DFT results

Q: What does r2SCAN+U give for Sr3V5O12 (Ia-3d)?
A: The theoretical density is 4.57 g/cm3 and the energy relative to competing phases is 32 meV atom⁻¹.

Q: What does r2SCAN give for lutetium orthoaluminate (Ia-3)?
A: The volume per atom is 11.3 Å³ per atom.

Task: estimate the r2SCAN+rVV10 result for NaAlS2 (R-3m).
Answer: incompressibility 68 GPa

Q: What does RPBE give for a (10-10)-oriented CaMg4Zn surface (P-6m2)?
A: The energy of nitrogen adsorption with the revised Perdew–Burke–Ernzerhof (RPBE) functional is -0.94 eV.

Task: estimate the r2SCAN result for a (001)-oriented V2W surface (Fmmm).
Answer: surface energy σ 2.98 J/m²

Task: estimate the r2SCAN+rVV10 result for the (001) surface of KPdVO4 (P4/n).
Answer: ionization potential 4.17 eV

Task: estimate the r2SCAN result for Zr3Ta8C7 (P-3m1).
Answer: volume per atom 13.6 Å³ per atom

Q: What does G0W0 with spin-orbit coupling give for Ag2Ta4O11 (R-3c)?
A: The theoretical energy band gap is 4.26 eV.
Experimentally, it has a band gap of 3.9 eV (powder).

Q: What does r2SCAN give for CrB-type nickel monoboride?
A: The shear modulus μ is 121 GPa and the tensile modulus is 318 GPa.

Q: What does r2SCAN give for TbHSe (P-6m2)?
A: The formation energy is -1.69 eV per atom.

Task: estimate the r2SCAN result for the (332) surface of Ag3Ge2Si3P6 (I-43m) (remark: may be polar).
Answer: surface energy σ 1.06 J/m²

Task: estimate the r2SCAN result for Fe5Ga3C (P6_3/mcm).
Answer: maximum local moment m_max 2.40 μ_B, magnetization 0.00 T, absolute DOS spin polarization at EF 0.00 % and energy by which FM order is favored over the best competing order -40 meV per magnetic atom

Task: estimate the the study of adsorption in HSE06+D4 (starting from r2SCAN's structures) result for the (0001) surface of Lu3Hf13AsTe31 (P3m1).
Answer: adsorption energy E_ads of COOH calculated using HSE06 with the D4 dispersion correction -1.09 eV

Q: What does r2SCAN give for AlSi2C2N (Pmn2_1)?
A: The energy relative to competing phases is 43 meV atom⁻¹.

Q: What does r2SCAN+rVV10 give for Na5InTe3 (Pnma)?
A: The magnetic moment per atom is 0.00 μB per atom.

Task: estimate the HSE06 result for NaLiF2 (Pnma).
Answer: theoretical min. direct gap 8.94 eV

Task: estimate the r2SCAN result for a (001)-oriented MnAl2B surface (Pmmn).
Answer: surface energy σ 1.20 J/m²

Task: estimate the HSE06 result for K3MoO5 (P4/nmm).
Answer: theoretical energy band gap 3.55 eV

Task: estimate the a search for surface states (r2SCAN+rVV10) result for SrMgSbCl (P4/nmm) (remark: may differ on a face or cut of like energy).
Answer: theoretical intrusion of empty surface bands into the bulk gap 0.00 eV, theoretical band gap narrowing due to occupied surface states 0.14 eV and theoretical portion of the bandgap spanned by surface states 0.14 eV

Q: What does r2SCAN+rVV10 give for Bi12SbO20 (I23) (remark: the magnetic order is undecided)?
A: The maximum local moment m_max is 0.13 μ_B and the magnetization is 0.02 T.

Q: What does r2SCAN give for a (01-13)-oriented Ta4Ga2C3 surface (P-3m1)?
A: The workfunction is 3.79 eV.

Q: What does r2SCAN+rVV10 give for CsPt4Cd2In5 (P4/nmm)?
A: The theoretical density is 10.11 g/cm3, the atomisation energy per atom is 3.88 eV per atom and the DOS at the Fermi level is 0.30 per eV per atom.

Task: estimate the PBEsol result for Fe3Sn2Ge (P6/mmm).
Answer: volume per atom 15.8 Å³ per atom

Q: What does a learned potential, on slabs that it relaxed and DFT didn't give for ordered Na0.5Li0.5Sr2Co8Al6Si2 (P4/mmm)?
A: The weighted surface energy ⟨γ⟩ from the Wulff construction (slabs optimised with an ML potential, not with DFT) is 0.77 J/m², the percentage area of the dominant form in the equilibrium habit, from slabs optimised with a machine-learned interatomic potential and not DFT is 71 %, the flatness of the Wulff polyhedron based on surface slabs relaxed only with a machine-learned force field is 4.81, the Wulff shape elongation (MLIP-relaxed slabs, no DFT relaxation) is 1 and the Wulff particle sphericity Ψ (surface slabs relaxed by a machine-learning force field, not DFT) is 0.63.

Task: estimate the r2SCAN result for a (001)-oriented Li2Zr5N7 surface (I4/mmm) (slab: large).
Answer: DFT-r2SCAN adsorption energy of atomic hydrogen 0.17 eV

Task: estimate the r2SCAN result for La2AlN3 (C2/c).
Answer: incompressibility 134 GPa

Task: estimate the r2SCAN+rVV10 result for CaHgC4 (P6/mmm).
Answer: shear modulus μ 72 GPa and tensile modulus 176 GPa

Q: What does HSE06 give for NiGeO3 (R-3)?
A: The formation energy is -1.63 eV per atom.

Task: estimate the r2SCAN result for PbZrO3 (Amm2).
Answer: theoretical density 7.84 g/cm3, energy relative to competing phases 38 meV atom⁻¹ and atomisation energy per atom 6.09 eV per atom
When PbZrO3 (Pbam) is measured, the density is 8.3 g/cm³.

Task: estimate the r2SCAN+U result for W(AsO3)(AsO4) (P3).
Answer: formation energy -1.63 eV per atom

Task: estimate the r2SCAN result for a (120)-oriented perovskite SrIrO3 surface (Pnma).
Answer: surface energy σ 1.26 J/m²

Task: estimate the r2SCANh result for SrSiP2 (P2_12_12_1).
Answer: magnetic moment per atom 0.00 μB per atom